DFT results

HSE06 gives Y2IrO6 (space group P21/c, No. 14) a computed least direct gap of 1.85 eV and a computed band gap with spin-orbit coupling of 1.74 eV. HSE06 gives TaON (space group C2/m) a computed least direct gap of 3.64 eV. In the lab, it shows a smallest direct gap of 2.59 eV (powder, optical). HSE06 gives KLa2Ga3Ge5As4O2 (space group Pm, No. 6) a computed least direct gap of 0.71 eV, a density of 5.23 g/cm³ and an energy above competing phases of 2 meV/atom. HSE06 gives ScAlO3 (space group P-6m2, No. 187) a computed least direct gap of 5.84 eV. HSE06 predicts that Sr2Ca2Dy2NiAl2O11 (space group C2/m) (remark: 4f levels left out) has a computed least direct gap of 3.57 eV. HSE06 gives LaCoTeO6 (space group P6322, No. 182) a computed least direct gap of 4.63 eV. r2SCAN+U predicts that K7Ba5Cu7O12 (space group Cm, No. 8) has a computed least direct gap of 2.37 eV. r2SCANh predicts that MgWO4 (space group C2/m, No. 12) has a computed least direct gap of 5.22 eV, a computed band gap with spin-orbit coupling of 5.02 eV, a density of 6.01 g/cm³ and an energy above competing phases of 25 meV/atom. Experimentally, MgWO4 (P2/c) has an optical gap of 4.17 eV (at an unstated temperature, by ultraviolet–visible spectroscopy, on a sample made by solid-state reaction) and a density of 6.89 g/cm³. Experimentally, MgWO4 (wolframite, monoclinic, P2/c) has a band gap of 4.06 eV. r2SCAN+rVV10 gives Zn5(CN2)4(OH)F (space group Imm2) a computed least direct gap of 2.86 eV. HSE06 gives Fe4B6O13 (space group I-42m) a computed least direct gap of 3.60 eV, a density of 3.87 g/cm³ and an energy above competing phases of -32 meV/atom. HSEsol predicts that BaHfN2 (space group P4/nmm, No. 129) has a computed least direct gap of 2.23 eV, a computed band gap with spin-orbit coupling of 2.11 eV, a density of 8.18 g/cm³ and an energy above competing phases of -110 meV/atom. Measurements on it find a smallest direct gap of 2.18 eV (298 K, diffuse reflectance) and a band gap of 2.17 eV (polycrystal, optical absorption edge). HSE06 gives Na6WNiAs4 (space group I222, No. 23) a computed least direct gap of 1.16 eV. HSE06+D3 predicts that HfI2 (space group P63/mmc, No. 194) has a computed least direct gap of 1.68 eV, a density of 8.50 g/cm³ and an energy above competing phases of 20 meV/atom. HSE06 predicts that SrBeAl(BO3)2F (space group R3, No. 146) has a computed least direct gap of 5.89 eV. HSE06+D3 gives Li2HgGeTe4 (space group I-42m, No. 121) a computed least direct gap of 1.35 eV and a density of 5.75 g/cm³. r2SCAN gives ScMgRhSn (space group F-43m, No. 216) a computed least direct gap of 1.24 eV. HSE06 predicts that Tl3LaS3 (space group R-3, No. 148) has a computed least direct gap of 2.24 eV. HSE06 predicts that K4Cd4W3MoTe8Cl12 (space group R3, No. 146) has a computed least direct gap of 1.50 eV. HSEsol gives Ba2Y2ZrTiN6 (space group C2, No. 5) a computed least direct gap of 2.48 eV, a computed band gap with spin-orbit coupling of 2.42 eV, a density of 5.82 g/cm³ and an energy above competing phases of 62 meV/atom. HSE06 gives LiPaO3 (space group R3c, No. 161) a computed least direct gap of 5.25 eV. HSE06 predicts that MgAl2S4 (space group I-4) has a computed least direct gap of 4.52 eV. In the lab, MgAl2S4 (Pnma) shows a band gap of 4.14 eV (single crystal, 300 K, optical energy gap). HSE06 gives Ge7Se (space group P2/m, No. 10) a computed least direct gap of 0.41 eV, a density of 4.98 g/cm³ and an energy above competing phases of 20 meV/atom. HSE06 gives CaBe2N2 (space group I4/mcm, No. 140) a computed least direct gap of 3.79 eV. HSE06 predicts that MgGa2SiAs4 (space group P2221) has a computed least direct gap of 1.34 eV.